Within r2SCAN+U, Mn2TaMoO6 (R3) is found to have a bulk modulus K of 157 GPa.

Within r2SCAN, Ta5Ga2P (tantalum gallium phosphide) (I4/mcm) is found to have a bulk modulus K of 206 GPa.

Within r2SCAN, the Mn-Cu-Ga compound Mn2CuGa (P4/mmm) is found to have a bulk modulus K of 95 GPa.

Within r2SCAN, Zr5Co5Bi3 (R3m) is found to have a bulk modulus K of 123 GPa.

BaIn2Ge6As2 (R-3m) was studied in r2SCAN, where its bulk modulus K equals 58 GPa.

YMnC2 (yttrium manganese carbide) (Pnma) was studied in r2SCAN, where its bulk modulus K equals 157 GPa.

Within r2SCAN, Zr3Nb2Sn2Si (Fmm2) is found to have a bulk modulus K of 137 GPa.

Co2Pd3Ge3 (cobalt palladium germanide) (P63/mcm) was studied in r2SCAN, where its bulk modulus K equals 157 GPa.

Experimentally, Cr2SiO4 (thenardite structure, Fddd) has a bulk modulus of 94.7 GPa (high-pressure structure refinement). chromium(II) orthosilicate (Cr2SiO4) (P42/mcm) was studied in r2SCAN+U, where its bulk modulus K equals 106 GPa.

In experiments on FeS (Pnma), the bulk modulus is 35 GPa (MnP type, single crystal, 298 K, high-pressure phase, extrapolated to zero pressure, diamond-anvil XRD compression). MnP-type FeS (Pnma) was studied in r2SCAN+rVV10, where its bulk modulus K equals 90 GPa.

CaCo2P2 (calcium cobalt phosphide) (P4/nmm) was studied in r2SCAN, where its bulk modulus K equals 135 GPa.

Within r2SCAN, the Y-Pt-Bi compound Y2Pt5Bi (P-3m1) is found to have a bulk modulus K of 126 GPa.

the Fe-Ni compound FeNi2 (Immm) was studied in r2SCAN, where its bulk modulus K equals 203 GPa.

the Mg-Ni-In compound Mg8NiIn2 (Immm) was studied in r2SCAN, where its bulk modulus K equals 47 GPa.

GaV4O10 (gallium vanadium oxide) (C2/m) was studied in r2SCAN, where its bulk modulus K equals 70 GPa.

Mn2Hf(CN2)N2 (P2/c) was studied in r2SCAN, where its bulk modulus K equals 159 GPa.

When ScF3 (Pm-3m) is measured, the bulk modulus is 61 GPa (290 K, neutron powder diffraction). ScF3 (P6/mmm) was studied in r2SCAN, where its bulk modulus K equals 72 GPa.

Within r2SCAN, BaLaNb2O7 (barium lanthanum niobium oxide) (Imma) is found to have a bulk modulus K of 167 GPa.

sodium hexafluoroantimonate (NaSbF6) (Ia-3) was studied in r2SCAN, where its bulk modulus K equals 29 GPa.

Experiment gives ZnSiO3 (ilmenite) a bulk modulus of 216 GPa (K' assumed 4, static compression XRD). ZnSiO3 (R3c) was studied in r2SCAN, where its bulk modulus K equals 263 GPa.

the Sc-Fe-Rh compound Sc2FeRh (Fm-3m) was studied in r2SCAN, where its bulk modulus K equals 114 GPa.

Within r2SCAN+rVV10, InGe2As (I-42d) is found to have a bulk modulus K of 58 GPa.

SmCu3Fe4O12 (samarium copper iron oxide) (Im-3) was studied in r2SCAN+U, where its bulk modulus K equals 210 GPa.

Within r2SCAN, Rb2MgHfO4 (rubidium magnesium hafnium oxide) (Pnnm) is found to have a bulk modulus K of 99 GPa.

the Co-Pt-In compound CoPtIn (Cmcm) was studied in r2SCAN, where its bulk modulus K equals 145 GPa.

Within r2SCAN, Ti3V2N5 (titanium vanadium nitride) (P63/mmc) is found to have a bulk modulus K of 281 GPa.

Mn2WF7 (C2) was studied in r2SCAN+U, where its bulk modulus K equals 59 GPa.

Within r2SCAN+U, Sr3MnSbF5 (P63mc) is found to have a bulk modulus K of 57 GPa.

SrPb3YbSnTe6 (P3m1) was studied in r2SCAN+rVV10, where its bulk modulus K equals 44 GPa.

the Ti-Pd-In compound Ti2PdIn (I4/mmm) was studied in PBEsol, where its bulk modulus K equals 138 GPa.

CaTiF4 (calcium titanium fluoride) (R-3m) was studied in r2SCAN+U, where its bulk modulus K equals 103 GPa.

Ba2MgMoO6 (barium magnesium molybdenum oxide) (Fm-3m) was studied in r2SCAN, where its bulk modulus K equals 134 GPa.